{"compound": "AlBAs2", "space_group": "R3m, rhombohedral", "system": "at a pressure of 20 GPa", "method": "CHGNet 0.3.0 (machine-learned potential)", "remark": "doubtful: it relaxed to a cell whose proportions differ from the given one's by over 8%", "volume [Å³ per atom]": 15}
{"compound": "ZrWN", "space_group": "Imma, orthorhombic", "system": "at the lattice parameters of TiWN", "method": "DFT (r2SCAN)", "resistivity at 300 K [μΩ cm]": 18}
{"compound": "Sr2CoZnO2Se2", "space_group": "P3m1", "system": "-1.5% uniaxial strain along [11-20]", "method": "r²SCAN+rVV10", "remark": "not the ground state", "largest spin moment on one atom [μB]": 2.328, "energy relative to the unstrained cell [meV/atom]": 1.219, "uniaxial stress, positive in tension [GPa]": -1.296}
{"compound": "Ba3Fe2PbO9", "space_group": "P-3m1, trigonal", "method": "DFT (r2SCAN)", "remark": "not the ground state", "lowest optical phonon at the zone centre (negative if imaginary) [cm⁻¹]": -191.0}
{"compound": "Nb2Ni", "space_group": "I4/mcm, tetragonal", "method": "SevenNet-0 (machine-learned potential)", "formation energy [eV per atom]": -0.2}
{"compound": "ordered Sc0.5Ga0.25Al0.25N", "space_group": "I-4, tetragonal", "method": "PET-OMat-S (machine-learned potential)", "elastic constant C44 [GPa]": 94.55, "Poisson's ratio (Hill average)": 0.323, "longitudinal speed of sound in a polycrystal [km/s]": 7.777, "transverse speed of sound in a polycrystal [km/s]": 3.976, "elastic Debye temperature [K]": 566.3}
{"compound": "Ga5N2As3", "space_group": "R3m, rhombohedral", "system": "at a pressure of 6 GPa", "method": "PBE0+SOC", "volume [Å³ per atom]": 17}
{"compound": "ordered In0.25Ga0.25Al0.5P", "space_group": "Cm, monoclinic", "method": "MACE-MPA-0 (machine-learned potential)", "volume [Å³ per atom]": 22}
{"compound": "Zr2PtSi2", "space_group": "P4/mbm", "method": "DFT (PBEsol)", "elastic constant C33 [GPa]": 236.2, "elastic constant C44 [GPa]": 121.7, "Poisson's ratio (Hill average)": 0.274, "longitudinal speed of sound in a polycrystal [km/s]": 5.905, "transverse speed of sound in a polycrystal [km/s]": 3.294, "elastic Debye temperature [K]": 428.8}
{"compound": "SrGa2O4", "space_group": "Fd-3m, cubic", "method": "DFT (r2SCAN)", "remark": "without LO-TO splitting", "highest zone-center phonon frequency [cm⁻¹]": 713}
{"compound": "NaLuSb2O6", "space_group": "R3, rhombohedral", "method": "r²SCAN+D3(BJ)-ATM", "remark": "without LO-TO splitting", "highest zone-center phonon frequency [cm⁻¹]": 688}
{"compound": "TiRu2NiAl2", "space_group": "Cmmm, orthorhombic", "method": "r²SCAN+rVV10", "volume [Å³ per atom]": 13}
{"compound": "hcp Au", "space_group": "P63/mmc", "method": "DFT (PBEsol)", "lowest optical phonon at the zone centre (negative if imaginary) [cm⁻¹]": 43.05}
{"compound": "ZnB2O4", "space_group": "Cccm, orthorhombic", "method": "hybrid DFT (HSE06)", "remark": "without LO-TO splitting", "highest zone-center phonon frequency [cm⁻¹]": 1273}
{"compound": "AcLaTl2Se2S2", "space_group": "P2/m, monoclinic", "method": "DFT (r2SCAN)", "volume [Å³ per atom]": 32}
{"compound": "TlCu2NbS4", "space_group": "Ama2, orthorhombic", "method": "DFT (PBEsol)", "mean electronic relative permittivity": 7.574, "long-wavelength refractive index (mean over directions)": 2.752}
{"compound": "MgVPO2F8", "space_group": "Cm", "method": "GW (G0W0 from r²SCAN)", "computed band gap [eV]": 6.8}
{"compound": "Sr3PtO4", "space_group": "I4/mmm, tetragonal", "method": "DFT (PBEsol)", "bulk modulus [GPa]": 104}
{"compound": "MgZrAu2Si2", "space_group": "P-6m2, hexagonal", "method": "DFT (r2SCAN)", "formation energy [eV per atom]": -0.6}
{"compound": "NaDyS2", "space_group": "R-3m, rhombohedral", "system": "+1% biaxial strain parallel to (11-20)", "method": "DFT (PBEsol)", "density of states within about 0.2 eV of the Fermi level [states/eV per atom]": 1.473, "mean Fermi velocity [10⁵ m/s]": 0.458, "spin polarisation near the Fermi level [%]": -100, "largest spin moment on one atom [μB]": 4.820, "energy relative to the unstrained cell [meV/atom]": 1.324, "mean in-plane stress, positive in tension [GPa]": 0.942}
{"compound": "Mg3SeTe2", "space_group": "I-4m2, tetragonal", "method": "HSE06@PBE", "computed smallest direct gap [eV]": 2.969}
{"compound": "super-Cmcm InSb", "system": "-1.2% axial strain in the [100] direction", "method": "DFT (PBEsol)", "remark": "without LO-TO splitting", "highest zone-center phonon frequency [cm⁻¹]": 144, "measured": "unstrained InSb (F-43m): highest zone-centre phonon 179.5 cm⁻¹ (300 K, THz-TDS and far-FTIR reflectivity)"}
{"compound": "Sr4H5F3", "space_group": "P-43m", "method": "DFT (PBEsol)", "static dielectric constant": 8}
{"compound": "CrCo3", "space_group": "Pm-3m", "method": "hybrid DFT (HSE06)", "density of states within about 0.2 eV of the Fermi level [states/eV per atom]": 0.654, "mean Fermi velocity [10⁵ m/s]": 4.475}